DFT results

[r2SCANh] RbLiGeF6 (space group P312): volume = 15.2 Å³/atom
[HSE06+D3] S4 Se1 Ti1 (space group P2/m): volume = 20.4 Å³/atom
[DFT-LDA] Cu1 Hf1 Ru2 (space group P4/mmm), at 12 GPa: volume = 13.4 Å³/atom
[DFT (PBEsol)] Pb1 S1 Se1 Zn1 (space group P63mc): volume = 27.6 Å³/atom
[DFT (PBEsol)] Mg1 Ti1 Zn1 (space group P4/nmm): volume = 17.2 Å³/atom
[mBEEF] In1 La1 O4 Rb2 (space group P2/m): volume = 17.9 Å³/atom
[rev-vdW-DF2] AgCN (space group R3m), -0.5% biaxial strain in the (11-20) plane: volume = 18.4 Å³/atom
[DFT (PBEsol)] PdSn3 (space group Cmce), -0.5% biaxial strain in the (001) plane: volume = 22.2 Å³/atom; vs observed: unstrained PdSn3 (Cmce): volume = 22.60 Å³/atom (diffraction)
[r2SCAN meta-GGA] Ta2Nb2C5 (space group Cm), +2.4% biaxial strain in the (001) plane: volume = 12.5 Å³/atom
[r2SCAN meta-GGA] Cs1 S3 Sn1 (space group P-1): volume = 32.4 Å³/atom
[DFT (PBEsol)] Cd1 Co1 (space group P6/mmm), spins parallel: volume = 16.8 Å³/atom
[r2SCAN meta-GGA] Cu4ZnCdAl2Te8 (space group Amm2), +0.5% biaxial strain in the (001) plane: volume = 27.9 Å³/atom
[r2SCAN meta-GGA] CaInNO (space group Pca21): volume = 16.8 Å³/atom
[PET-OMAD-S (machine-learned potential)] Cu1 La1 S3 Sr1 (space group Cmcm), -0.8% uniaxial strain along [010]: volume = 22.9 Å³/atom
[EAM (force field)] Au1 Cu5 (space group Pmmn), +0.75% uniaxial strain along [001]: volume = 12.6 Å³/atom
[r2SCAN+D3(BJ)] SiH4 (monosilane) (space group I-43m) (remark: doubtful: two programs disagree under rVV10): volume = 13.2 Å³/atom
[DFT (PBEsol)] LaFeO3 (lanthanum orthoferrite) (space group P4/mbm) (remark: doubtful): volume = 11.1 Å³/atom; vs observed: LaFeO3 (Pnma): volume = 12.11 Å³/atom (diffraction)
[vdW-DF-cx] Ba1 P1 Pd1 (space group P63/mmc): volume = 24.0 Å³/atom
[DFT-LDA] Al2 Cu1 Rh1 (space group P4/mmm): volume = 12.7 Å³/atom
[MS2] SiC (silicon carbide) (space group I-4): volume = 10.7 Å³/atom; vs observed: SiC (R3m): volume = 10.33 Å³/atom (diffraction)
[PET-OMat-S (machine-learned potential)] C5 Cr1 Mo2 W2 (space group Pm), Amm2 order with 0% unlike pairs: volume = 10.1 Å³/atom
[DFT (PBEsol)] Al1 Pt3 (space group Cmmm): volume = 14.7 Å³/atom
[MS-PBEl] Ag1 Al2 Ni1 (space group Imm2): volume = 14.4 Å³/atom
[r2SCAN meta-GGA] GeO2 (space group P21/c): volume = 17.6 Å³/atom; vs observed: GeO2 (P42/mnm): volume = 9.21 Å³/atom (diffraction)
[r2SCAN meta-GGA] In3 Rh1 (space group P42/mnm), at 4 GPa: volume = 21.4 Å³/atom
[MACE-MPA-0 (machine-learned potential)] Co1 Ge1 Ir1 Si3 (space group R3m): volume = 14.8 Å³/atom
[SOGGA] Pb1 Se1 Sn1 Te1 (space group Pmm2): volume = 29.3 Å³/atom
[optB88-vdW] B1 Ga2 In1 Sb4 (space group R3m): volume = 28.5 Å³/atom
[r2SCAN meta-GGA] Cd3 Cu2 Li1 Mg2 (space group C222): volume = 17.2 Å³/atom
[DFT (PBEsol)] F1 O4 Rb3 (space group I4/mmm): volume = 19.8 Å³/atom
[r2SCAN+rVV10] YCo2Si2 (space group I4/mmm): volume = 14.3 Å³/atom
[DFT (PBEsol)] Ag3 Nb5 (space group Cmm2): volume = 17.1 Å³/atom